DFT results

compound & space group & system & theory & remark & volume [Å³/atom] & observed \\
\hline
CrTa$_4$ & R-3m, rhombohedral & - & DFT-r2SCAN & - & 16.7 & - \\
Pb2ZnO3 & Immm & - & DFT-PBEsol & - & 15.3 & - \\
In4Al2NSbAs4 & Pm & - & DFT-HSE06 & - & 25.0 & - \\
Na2Au2Ba2Te3Se & P1 & - & DFT-r2SCAN & - & 34.5 & - \\
AgAuPdY & F222, orthorhombic & - & SG4 & - & 18.1 & - \\
Lu2SiS & R-3m & - & BEEF-vdW & - & 22.0 & - \\
Al4N3P & Pm & -1.5% biaxial strain in the (001) plane & DFT-r2SCAN & - & 12.2 & - \\
ZnMgSrN$_2$ & I4mm, tetragonal & - & DFT-HSE06 & - & 16.2 & - \\
Zr$_4$Si$_2$CN & P-3m1, trigonal & -0.75% biaxial strain in the (0001) plane & DFT-HSE06 & - & 15.5 & - \\
AuBa$_2$O$_2$Cl & R-3m, rhombohedral & -1% biaxial strain in the (11-20) plane & MACE-MPA-0 (machine-learned potential) & - & 27.0 & - \\
AlRh$_7$ & Fm-3m, cubic & - & DFT-HSE06 & - & 13.5 & - \\
ordered In$_{0.5}$Ga$_{2.5}$BAs$_4$ & R3m, rhombohedral & - & HISS+SOC & - & 20.8 & - \\
MgCaCs$_2$P$_2$ & P-4m2, tetragonal & - & DFT-r2SCAN & - & 31.9 & - \\
Zr4Ta4AgAu3 & I4mm & - & r2SCAN+D3(BJ)-ATM & - & 19.0 & - \\
vacancy-ordered double perovskite SnRb$_2$Cl$_6$ & - & - & DFT-r2SCAN & - & 29.3 & volume 28.94 Å³/atom (diffraction) \\
Mg2Pd2Zn & Immm & - & optB88-vdW & - & 17.8 & - \\
Ir3In & Pm-3m & - & sX-LDA & - & 14.7 & - \\
Mn2CoIn & F-43m & -1.5% biaxial strain in the (111) plane & DFT-r2SCAN & not the ground state & 14.4 & - \\
TiSi & Cmcm & - & DFT-HSE06 & - & 14.6 & - \\
Cu2CdTiS4 & I-42m, tetragonal & - & DFT (LDA) & - & 18.9 & - \\
Al$_2$In$_2$N$_3$Sb & Pm, monoclinic & +1.5% biaxial strain in the (100) plane & DFT-r2SCAN & - & 17.0 & - \\
ordered NaCaP$_{0.5}$As$_{0.5}$ & P4mm, tetragonal & - & DFT (LDA) & - & 27.4 & - \\
ordered In$_{0.25}$Al$_{0.75}$As$_{0.5}$Sb$_{0.5}$ & R3m, rhombohedral & - & DFT-r2SCAN & - & 27.5 & - \\
SnTi$_2$PbO$_6$ & Amm2, orthorhombic & +3.6% biaxial strain in the (001) plane & DFT-PBEsol & - & 12.7 & - \\
PdPt$_4$La & F-43m, cubic & - & DFT-PBEsol & - & 17.8 & - \\
HfO$_2$ & P4$_2$/nmc, tetragonal & - & DFT (LDA) & - & 10.6 & HfO2 (P21/c): volume 11.53 Å³/atom (diffraction) \\
RhNaK$_2$I$_4$Br$_2$ & C2/m, monoclinic & - & MACE-MPA-0+D3(BJ) (machine-learned potential) & - & 34.3 & - \\
TcRbF$_6$ & Fm-3m, cubic & +2% biaxial strain in the (110) plane & DFT-r2SCAN & - & 26.1 & - \\
NaK$_2$H$_2$F & Cmcm, orthorhombic & - & vdW-DF-cx & - & 18.9 & - \\
ordered BaSe$_{0.5}$S$_{2.5}$ & C2, monoclinic & - & DFT-PBEsol & - & 27.6 & - \\
ZnIr$_2$Mo & P4/mmm, tetragonal & - & rMS-RPBEl & - & 14.2 & - \\
Zr3ZnN & Pm-3m & - & revTPSS & - & 17.2 & - \\